Calculated properties

According to MACE-MPA-0 (machine-learned potential), a neutral Mg vacancy (site 3 of 3) in Mg3Zn5O8 (space group Pm) (32-atom cell, from the pure elements) has an E_f of 6.73 eV.

According to vdW-DF-cx, a Ta_Nb center in LuNbSe4 (space group P-6m2) (-1% biaxial strain in the (0001) plane, 1/4 doping) (remark: doubtful) has a near-Fermi-level density of states (DOS, window half-width ≈ 0.4 eV) of 0.738 states/eV per atom.

At the PET-OMat-S (machine-learned potential) level, Cd2AsI (space group R3m) (remark: without LO-TO splitting) shows a highest Γ-point phonon frequency of 201 cm-1.

According to HSE, the (11-20) surface of CuCrS2 (space group R3m) (3.5 Å film) has a largest atomic spin magnetic moment of 3.292 Bohr magnetons.

According to LAK, CaMg2S3O12 (space group P63/m) (remark: doubtful: it includes the strain energy of another functional's geometry) has a heat of formation of -2.30 eV per atom.

According to PBE+D3(BJ), a V_Se^0 center in tetradymite-type Sb2SeTe2 (+2% biaxial (0001) strain, 35-atom supercell, elemental reference states) (remark: doubtful) has an E_f of 2.01 eV.

At the GGA-PBE level, the (001) surface of β-TaNO (space group P21/c) (10.3 Å film) shows a valence band maximum below the vacuum level of 6.92 eV.

According to GGA-PBEsol, a P_Se center in Sn3SeTe2 (space group P-3m1) (1 in every 4 substituted) has a calculated ε(lowest unoccupied) − ε(highest occupied) of 0.000 eV.

According to GGA-PBEsol, the (100) surface of ThCo2Sn2 (space group P4/nmm) (8.8 Å film) has a nearest-neighbor distance averaged over all atoms of 2.492 angstrom, a film thickness (nucleus to nucleus) of 7.648 angstrom and a shortest interatomic contact of 2.444 angstrom.

According to PW91, YScSi2O7 (space group C2) (remark: doubtful: it includes the strain energy of another functional's geometry) has an enthalpy of mixing ΔH_mix from the C2/m end members Sc2Si2O7 and Y2Si2O7 of 0.655 meV/atom.

According to GGA-PBEsol, the (010) surface of YSc2N3 (space group Immm) (9.3 Å film) has a γ_surf of 1.19 J/m^2.

According to DFT-LDA, Mn3Sn (space group P63/mmc) has a largest atomic spin magnetic moment of 1.817 Bohr magnetons. Measurements on it find an ordered moment of 3 μB (for Mn, by neutron diffraction).